Calculated properties

DFT (PBE) predicts that the (101̄0) face of wurtzite GaN in P6₃mc (11.0 Å thick layer) has an electron affinity (EA) of 4.46 eV. In experiments on the (10-10) surface of GaN (P63mc), the electron affinity is 4.06 eV ((10-10) face, scanning tunnelling spectroscopy in vacuum). HSE06@PBE gives the (110) face of zinc-blende GaP in F4̄3m (3.9 Å thick layer) an electron affinity (EA) of 3.45 eV. Measurements on it find an electron affinity of 3.45 eV (single crystal, (110) face, cleaved surface, approximate preliminary value, photoemission). DFT (PBE) predicts that the (100) face of tetragonal MgCd₄S₄Te in I4̄m2 (8.6 Å thick layer) has a nearest-neighbor distance averaged over all atoms of 2.523 Å, a vertical distance between the film's topmost and bottommost nuclei of 7.219 Å and a shortest interatomic contact of 2.417 Å. DFT (PBE) gives the (112̄0) face of rhombohedral TlBiS₂ in R3̄m (8.2 Å thick layer) an ionisation energy of 4.67 eV. r2SCAN+D3(BJ) predicts that the (100) surface of InGaS2 in Pmn21 (7.5 Å film) (remark: doubtful: it includes the strain energy of another functional's geometry) has a surface energy γ of 0.69 J m⁻². HSE06@PBE gives the (001) face of monoclinic NaO₃Cl in P2₁/m (6.2 Å thick layer) an ionisation energy of 7.84 eV. DFT (PBEsol) gives monoclinic NbTaTi₂O₈ in C2/m a formation energy of -2.94 eV atom⁻¹. PET-MAD-S 1.6 (machine-learned potential) predicts that orthorhombic AgTlSe in Pnma has a cell volume per atom of 25.0 A^3/atom. Experiment gives AgTlSe (Pnma) a volume of 25.11 Å³/atom (diffraction). DFT (PBE) gives hexagonal Hf₂S in P6₃/mmc an electronic density of states near the Fermi level (within about 0.2 eV) of 0.431 states/eV per atom. PBE+D3(BJ) gives an isolated sheet of monoclinic HfSnS₂Se₂ in Pm (1L nanosheet) a nearest-neighbor distance averaged over all atoms of 2.593 Å, an out-of-plane distance between the outermost atoms of 3.234 Å, a lattice constant a of 3.660 Å and a lattice parameter b of 6.538 Å. PET-MAD-S 1.6+D3(BJ) (machine-learned potential) gives the (100) face of monoclinic Sc₅GaN₆ in C2/m (6.8 Å thick layer) a surface energy γ of 1.67 J m⁻². revPBE+D3 gives a neutral vacancy on the gallium sublattice in spinel ZnGa₂O₄ (28-atom supercell) a computed width of the largest electronic gap close to EF of 2.288 eV and a computed energy gap between occupied and unoccupied states of 0.000 eV. r2SCAN meta-GGA predicts that the (112̄0) face of trigonal HfTaNb₂N₄ in P3m1 (6.0 Å thick layer) has a vacuum work function of 4.00 eV. HSE06@PBE predicts that the (112̄0) face of rhombohedral PbSnSSe in R3m (6.4 Å thick layer) has an electron affinity (EA) of 3.83 eV. PBE+D3(BJ) gives indium-site lead in β-InSe in P6₃/mmc (with 25% lead) a computed width of the largest electronic gap close to EF of 0.335 eV and a computed energy gap between occupied and unoccupied states of 0.000 eV. Measurements on undoped InSe (P63/mmc) find a band gap of 1.34 eV (12 K, photoluminescence). DFT (PBE) gives As substituting for Si (site 3 of 5) in GeSi5 in P2/m (1 in 20) a lattice constant a of 6.780 Å, a lattice parameter b of 3.902 Å, a c of 9.509 Å, an avg. dopant–NN distance (4 neighbors) of 2.468 Å and a per-atom volume change ΔV/V0 of 0.303 %. RPBE+D3 predicts that tetragonal ordered HgSe₀.₅S₀.₅ in P4̄m2 has a cell volume per atom of 28.2 A^3/atom. DFT (PBE) gives molybdenum-site rhenium (site 2 of 2) in trigonal WMo₂Te₆ in P3m1 (1-in-8 replacement) a computed width of the largest electronic gap close to EF of 0.488 eV and a computed energy gap between occupied and unoccupied states of 0.000 eV. r2SCAN meta-GGA predicts that the (001) face of tetragonal Li₄NH in I4₁/a (7.4 Å thick layer) has an electron affinity (EA) of 1.25 eV. r2SCAN meta-GGA gives the (112̄0) face of trigonal HfTaNbC₃ in P3m1 (8.0 Å thick layer) a vacuum work function of 3.68 eV. rev-vdW-DF2 predicts that a sheet of SnBiSbS4 in R3m (1 layer) (remark: doubtful) has an ionisation energy of 6.13 eV. PBE+D3(BJ) predicts that an isolated sheet of monoclinic ordered MoSe₀.₅S₁.₅ in Cm (2 monolayers) has a computed minimum direct band gap of 1.314 eV. PET-OMat-S (machine-learned potential) gives CaZn2Pd3 in P6/mmm a bulk modulus B0 of 94 GPa. DFT (PBEsol) gives zinc-site gallium (site 2 of 2) in monoclinic MgCdZn₂Se₄ in Pm (with 25% gallium) a lattice constant a of 7.195 Å, a lattice parameter b of 4.175 Å, a c of 7.138 Å, an avg. dopant–NN distance (4 neighbors) of 2.576 Å and a per-atom volume change ΔV/V0 of 2.553 %. DFT (PBEsol) gives the (010) face of orthorhombic NbW₂Mo₂ in Fmmm (6.7 Å thick layer) a vacuum work function of 4.71 eV. r2SCAN meta-GGA gives a neutral vacancy on the antimony sublattice in tetragonal GaSb in I4̄m2 (32-atom supercell) an average outward displacement of the defect's nearest neighbors of -0.065 Å and a maximum host-atom displacement of 0.207 Å. r2SCAN meta-GGA gives the (110) face of bcc Fe (7.9 Å thick layer) an electronic density of states near the Fermi level (within about 0.2 eV) of 0.876 states/eV per atom, a degree of spin polarisation around EF of -69.72 % and a maximum spin magnetic moment on a single atom of 2.812 μB. DFT (PBEsol) gives orthorhombic Nb₃VO₈ in Immm (remark: doubtful) a formation energy of -2.64 eV atom⁻¹. PBE+D3(BJ) predicts that orthorhombic WHfMo₂Se₈ in Pmm2 has an average bond length from Hf to its 6 closest atoms of 2.629 Å. PBE+D3(BJ) gives an isolated sheet of monoclinic ordered MoS₀.₂₅Te₁.₇₅ in Pm (2 monolayers) a nearest-neighbor distance averaged over all atoms of 2.664 Å, an out-of-plane distance between the outermost atoms of 23.71 Å and an average interlayer distance d of 13.23 Å. DFT (PBE) gives an isolated sheet of monoclinic MnPS₃ in C2/m (1L nanosheet) (remark: not the ground state) a maximum spin magnetic moment on a single atom of 4.195 μB. DFT (PBE) gives the (010) face of orthorhombic Ge₂N₂O in Cmc2₁ (5.8 Å thick layer) an electron affinity (EA) of 4.98 eV.